1. KH (space group No. 225): DFT-LDA atomic volume 21 Å3/atom; vs lab value: volume 23.15 Å³/atom (diffraction)
2. BN (space group F-43m), -1% biaxial strain in the (110) plane: WC atomic volume 6 Å3/atom; vs lab value: unstrained BN (F-43m): volume 5.91 Å³/atom (diffraction)
3. rhombohedral Al₄C₃: AM05 atomic volume 11 Å3/atom; vs lab value: volume 11.42 Å³/atom (diffraction)
4. Ti₂In (space group No. 139): DFT (PBEsol) atomic volume 18 Å3/atom
5. CsCl-type CoAl, 3 GPa: PET-OMAD-S (machine-learned potential) atomic volume 11 Å3/atom
6. NaYS₂ (space group No. 166), 0.5 GPa: SCAN atomic volume 22 Å3/atom; vs lab value: NaYS2 (R-3m) at ambient pressure: volume 22.49 Å³/atom (302 K, diffraction)
7. Na₂CuO₂ (space group No. 139): DFT (PBEsol) atomic volume 14 Å3/atom
8. rutile SnO₂ (space group No. 136), under biaxial strain of -3% in the (001) plane: DFT (PBE) atomic volume 12 Å3/atom; vs lab value: unstrained SnO2 (P42/mnm): volume 11.92 Å³/atom (diffraction)
9. CaF₂ (space group No. 225), 5 GPa: PET-MAD-S 1.6 (machine-learned potential) atomic volume 13 Å3/atom; vs lab value: CaF2 (Fm-3m) at ambient pressure: volume 13.59 Å³/atom (diffraction)
10. ordered Zn₀.₇₅Hg₀.₂₅Se (space group No. 215): PET-OMAD-S (machine-learned potential) atomic volume 24 Å3/atom
11. RuPdSi₂ (space group No. 123): DFT (PBE) atomic volume 14 Å3/atom
12. cubic K2SiF6 (space group Fm-3m), at 9 GPa: PET-OMAD-S (machine-learned potential) atomic volume 12 Å3/atom; vs lab value: K2SiF6 (Fm-3m) at ambient pressure: volume 14.99 Å³/atom (diffraction)